DFT results

Sn3Si2 (#160), uniaxial strain ∥ [11-20]: +1.6% by N12 => elastic strain energy 1.720 meV per atom, σ_uniaxial (tensile > 0) 1.314 GPa
HgZn2S2Se (#160) by r2SCAN meta-GGA => formation energy -0.65 eV per atom
hexaiodobenzene (C6I6), -2.25% equibiaxial strain in (001) by r²SCAN+D3(BJ) => me* 0.62 mₑ
Pb7S2Se2Te3 (R-3m) by optB88-vdW (remark: doubtful) => hole effective mass mh* harmonically averaged over directions 0.141 mₑ
LiNbO3-type MgTiO3 (R3c), +2.25% uniaxial strain along [1-100] by SevenNet-0 (machine-learned potential) => elastic strain energy 2.962 meV per atom, σ_uniaxial (tensile > 0) 3.936 GPa
MgZn4SeTe4 (#160) by GW (G0W0@r²SCAN) => calculated E_gap 1.89 eV
La2VAlO6 (P4/mmm) by DFT (PBEsol) => atomic volume 11.1 A^3/atom
Zr2CoNi3Ge3 (Amm2), +2% biaxial strain in the (001) plane, other dimensions held by r2SCAN meta-GGA => average nearest-neighbour interatomic distance 2.502 Å, smallest first-neighbour distance of nickel 2.405 Å, longest Ni bond length in the first coordination shell 2.949 Å
γ-TiCu, strained +1.5% in shear between [110] and [001] by HSE12s => calculated E_gap 0.00 eV
PbNbNO2 (P4/mmm) by DFT (PBEsol) => minimum optical phonon frequency ω_min at the Γ point (imaginary modes negative) -334.7 1/cm
In2ZrBr6 (#148) by HLE17 (remark: doubtful) => hole effective mass mh* harmonically averaged over directions 1.249 mₑ
Fe3NiSi4 (#146), at 5 gigapascals by GAM => atomic volume 10.3 A^3/atom
La3Li2Sn2 (#71), +1.2% equibiaxial strain in (001) by vdW-DF2 => calculated E_gap 0.00 eV
KAuPSe3 (#12), uniaxial strain ∥ [100]: -1.2% by DFT (PBEsol) => calculated Eg (direct) 0.932 eV [experimental value: unstrained KAuPSe3 (C2/m): band gap 1.93 eV (powder, 295 K, diffuse reflectance absorption edge)]
Hf3TiO8 (R-3m) by DFT (PBEsol) => calculated E_gap 1.92 eV
Ti2Pt2Se5Te3 (#6) by rev-vdW-DF2 => atomic volume 23.3 A^3/atom
Y2Se3 (#164), strained +1.5% in shear between [1-100] and [0001] by DFT-LDA => hole effective mass mh* harmonically averaged over directions 0.256 mₑ, median ħω of optical transitions 4.209 eV
CaRuCuSi2 (I-4m2), -1% biaxial strain in the (001) plane by PBEsol+DMFT => largest screened d-shell local moment in the paramagnetic phase 0.098 μB, maximum instantaneous local moment of a d shell 1.401 μB, quasiparticle mass enhancement 1/Z 1.077
IrGe2 (#225) by BLYP (remark: without LO-TO splitting) => highest-frequency Γ mode without LO–TO splitting 153 1/cm
Ga3Al3N4As2 (#156) by HSE06 hybrid DFT => calculated E_gap 0.00 eV
C2H2N6O4 (#14) by SevenNet-0+D3(BJ) (machine-learned potential) (remark: doubtful: it relaxed to a cell whose proportions differ from the given one's by over 8%; without LO-TO splitting) => highest-frequency Γ mode without LO–TO splitting 3061 1/cm
Ti2ZnGa (#123), +1.2% equibiaxial strain in (001) by r2SCAN meta-GGA => DOS within ~0.2 eV of EF 0.806 states/eV per atom, mean magnitude of the group velocity on the Fermi surface 2.580 10⁵ m/s, elastic strain energy 1.103 meV per atom, average in-plane stress (tensile positive) 1.278 GPa
Na2BeSnP2 (#156) by DFT (PBEsol) => hole effective mass mh* harmonically averaged over directions 0.291 mₑ, Voigt–Reuss–Hill shear modulus 20.77 GPa, E_Hill 53.51 GPa, stiffness matrix element C11 122.5 GPa, stiffness matrix element C12 28.45 GPa
Hf11Ru (#71), -2.4% equibiaxial strain in (010) by r2SCAN meta-GGA => DOS within ~0.4 eV of EF 0.976 states/eV per atom, average in-plane stress (tensile positive) -2.548 GPa